DFT results

Crystal, Symmetry, Case, Method, Remark, Result, expt.
MgNbCo2, #225, -, GGA-PBEsol, -, elastic modulus C12 132.0 GPa; elastic modulus C44 89.29 GPa; maximum atom-resolved spin moment 0.580 Bohr magnetons; Voigt-Reuss-Hill Poisson ratio ν_VRH 0.307; polycrystalline longitudinal sound velocity 6.106 km/s; transverse acoustic velocity v_T in polycrystalline form 3.223 km/s, -
Zr3TiV2Ge4, Amm2, -, rev-vdW-DF2, -, DOS near E_F (about ±0.2 eV) 0.629 states/eV per atom, -
chalcopyrite CuAlSe2, I-42d, -1.5% biaxial strain in the (100) plane, optB86b-vdW+U, -, computed band gap 1.48 eV, "unstrained CuAlSe2 (chalcopyrite, I-42d): band gap = 2.7 eV (298 K)"
Co3Ga2Ge, #65, magnetic ordering: ferromagnetic, BEEF-vdW, -, total magnetic moment per atom 0.25 μB/atom, -
AlAu7, #10, -, SevenNet-0 (machine-learned potential), -, ΔE_f -0.13 eV per atom, -
La6SbBi5, #12, under uniaxial strain of -1.5% in the [100] direction, GGA-PBEsol, -, "DOS near E_F (about ±0.4 eV) 0.216 states/eV per atom; total energy per atom referenced to zero strain 1.346 meV atom⁻¹; uniaxial stress (+ tensile, − compressive) -0.793 GPa", -
C14H12N2O4, #2, at p = 6 GPa, LDA, -, cell volume per atom 7.0 Å3/atom, "C14H12N2O4 (P-1) at ambient pressure: volume = 9.71 Å³/atom (173 K, diffraction)"
MoTlOF2, Imma, Imma order, GGA-PBEsol, -, DOS near E_F (about ±0.4 eV) 0.455 states/eV per atom; energy relative to the P4/mmm ordering -61.42 meV atom⁻¹, -
Sn4GeSi7, P3m1, -, optPBE-vdW, doubtful: it includes the strain energy of another functional's geometry, ΔE_f 0.19 eV per atom, -
La2Ni4Sb2CN, #12, -, GGA-PBEsol, -, computed band gap 0.00 eV, -
W3MoSe4Te4, Cm, +1% uniaxial strain along [100], r²SCAN+D3(BJ), -, d_max from Mo to its first coordination shell 2.715 Å; mean lateral strain ε_lat -0.075 %, -
Ti2Tl3, #43, -, GGA-PBEsol, -, cell volume per atom 20.7 Å3/atom, -